Simulation summary

Calculations on Cu3TiCl6 (P31m, no. 157) with r2SCAN+U+rVV10 yield a density of 3.56 g/cm³ and an energy above competing phases of 61 meV/atom.

Calculations on Sc2AlC2Cl (R3m) with r2SCAN+rVV10 yield a magnetic moment of 0.00 μB per atom.

With DFT-PBE, we obtain for K2CuVS4 (Fddd) a formation energy of -1.02 eV per atom.

Calculations on Ta6Fe2Ni (I4/mcm, no. 140) with DFT (r2SCAN) yield a bulk modulus of 213 GPa.

With r2SCAN+U, we obtain for cubic barium calcium tungsten oxide a density of 6.65 g/cm³ and an energy above competing phases of -69 meV/atom.

Calculations on Sr2FeInO5 (Ima2, no. 46) with hybrid DFT (HSE06) (remark: from a coarse k-mesh) yield a mean altermagnetic splitting in HSE06 of 0.023 eV.

With r2SCAN+U, we obtain for ferric orthophosphate (FePO4) (P63, no. 173) a density of 2.37 g/cm³ and an energy above competing phases of 37 meV/atom. Experiment gives FePO4 (α, trigonal, P3121) a density of 3.02 g/cm³.

Calculations on Cu5Fe3Se6Cl2 (I-43m, no. 217) with DFT (r2SCAN) yield a magnetic moment of 0.00 μB per atom.

With G0W0@r2SCAN, we obtain for rock-salt scandium(III) nitride (start: r²SCAN) a least direct gap by G0W0 from r2SCAN of 2.11 eV and an excess of the least direct gap over the band gap by G0W0 from r2SCAN of 1.02 eV. As measured, it has a smallest direct gap of 2.1 eV (rock-salt).

Calculations on NaThPo2 (Fm-3m, no. 225) with r2SCAN+rVV10 yield a density of 9.09 g/cm³, an energy above competing phases of 257 meV/atom, a cohesive energy of 3.88 eV/atom and a states at Fermi level of 0.91 per eV per atom.

With r2SCAN+rVV10, we obtain for Mn2CrTe3 (P6322, no. 182) a spin polarisation of a current along its best direction of 0.0 %, a largest altermagnetic splitting of 0.00 eV, a mean altermagnetic splitting of 0.000 eV and a lead of the best altermagnetic order over the best other of -36.8 meV per magnetic atom.

Calculations on CsTaS3 (Cmc21, no. 36) with hybrid DFT (HSE06) yield a computed least direct gap of 1.26 eV.

Calculations on UCoGa (P-62m, no. 189) with DFT (r2SCAN) yield a magnetic moment of 0.53 μB per atom. Experimentally, UCoGa (P-62m) has a saturation moment per atom of 0.2167 μB (spontaneous magnetization).

Calculations on GdMg3 (Fm-3m) with r2SCAN+rVV10 yield a volume of 24.4 Å³ per atom. As measured, it has a volume of 24.41 Å³/atom (diffraction).

Calculations on SrHfSiO5 (C2/c, no. 15) with DD-r2SCANH with spin-orbit coupling yield a computed band gap of 8.07 eV.

Calculations on RbAuBr2 (R-3m, no. 166) with r2SCAN+rVV10 yield a bulk modulus of 16 GPa.